{"formula": "AlNb2Ru6Ti3", "sg": "C2/m", "xc": "DFT (r2SCAN)", "V/N [Å3/atom]": 14.7}
{"formula": "S", "sg": "Cmcm", "case": "at 2 GPa", "xc": "r²SCAN+D3(BJ)", "V/N [Å3/atom]": 21.7, "expt.": "S (Fddd) at ambient pressure: volume = 25.52 Å³/atom (diffraction)"}
{"formula": "TiNiPt3", "sg": "Cm", "xc": "SevenNet-l3i5 (machine-learned potential)", "V/N [Å3/atom]": 14.6}
{"formula": "At2Zn", "sg": "P-3m1", "xc": "BEEF-vdW", "V/N [Å3/atom]": 39.6}
{"formula": "Ca3In2Ga", "sg": "Cmmm", "xc": "DFT (PBEsol)", "V/N [Å3/atom]": 26.1}
{"formula": "L10 FeNi", "sg": "P4/mmm", "case": "uniaxial strain ε = +3% along [100]", "xc": "MACE-MPA-0 (machine-learned potential)", "V/N [Å3/atom]": 11.6, "expt.": "unstrained FeNi (P4/mmm): volume = 11.49 Å³/atom (diffraction)"}
{"formula": "HfRh6Ti", "sg": "P4/mmm", "xc": "HISS+SOC", "V/N [Å3/atom]": 14.2}
{"formula": "Ca2P", "sg": "Pnnm", "xc": "HSE12s", "V/N [Å3/atom]": 32.4}
{"formula": "Au3Sc4", "sg": "R-3m", "xc": "DFT (r2SCAN)", "V/N [Å3/atom]": 21.3}
{"formula": "BeZn4Se3Te2", "sg": "Imm2", "xc": "PET-OMat-S (machine-learned potential)", "V/N [Å3/atom]": 24.6}
{"formula": "PdSi5V4", "sg": "P4/mmm", "xc": "r²SCAN+SOC", "V/N [Å3/atom]": 13.0}
{"formula": "Al2O3", "sg": "P63/mmc", "case": "at 12 GPa", "xc": "DFT (LDA)", "V/N [Å3/atom]": 8.4, "expt.": "Al2O3 (R-3c) at ambient pressure: volume = 8.47 Å³/atom (300 K, diffraction)"}
{"formula": "GeMgN2", "sg": "P3m1", "case": "uniaxial strain ε = -3% along [0001]", "xc": "DFT (PBEsol)", "V/N [Å3/atom]": 11.8}
{"formula": "Tl2SnZn2Te4", "sg": "C2/m", "xc": "HISS", "V/N [Å3/atom]": 32.0}
{"formula": "Mg2PbS2Se", "sg": "Cmc21", "xc": "PET-MAD-S 1.6 (machine-learned potential)", "V/N [Å3/atom]": 27.0}
{"formula": "zircon-type HfO4Si", "case": "uniaxial strain ε = +1% along [001]", "xc": "DFT (r2SCAN)", "V/N [Å3/atom]": 10.8, "expt.": "unstrained HfO4Si (I41/amd): volume = 10.73 Å³/atom (diffraction)"}
{"formula": "HfO", "sg": "P-62m", "xc": "DFT (PBEsol)", "V/N [Å3/atom]": 12.3}
{"formula": "Al2NiTi", "sg": "Cmcm", "xc": "PET-OMat-S (machine-learned potential)", "V/N [Å3/atom]": 14.6}
{"formula": "C2SnTi3 MAX phase", "sg": "P63/mmc", "xc": "SevenNet-0 (machine-learned potential)", "V/N [Å3/atom]": 13.4}
{"formula": "AgBiBr6Cs2 double perovskite", "xc": "DFT (r2SCAN)", "V/N [Å3/atom]": 36.5}
{"formula": "HgLi2SnTe4", "sg": "I-42m", "xc": "PET-OMAD-S (machine-learned potential)", "V/N [Å3/atom]": 32.0}
{"formula": "BNi2", "sg": "I4/mcm", "case": "biaxial ε∥ = -2%, (001) plane", "xc": "HSE03", "V/N [Å3/atom]": 8.3, "expt.": "unstrained BNi2 (I4/mcm): volume = 8.82 Å³/atom (diffraction)"}
{"formula": "AlGa4As5", "sg": "R3m", "xc": "DFT (PBEsol)", "V/N [Å3/atom]": 22.7}
{"formula": "Au2Ni", "sg": "I4/mmm", "xc": "EAM (force field)", "V/N [Å3/atom]": 15.1}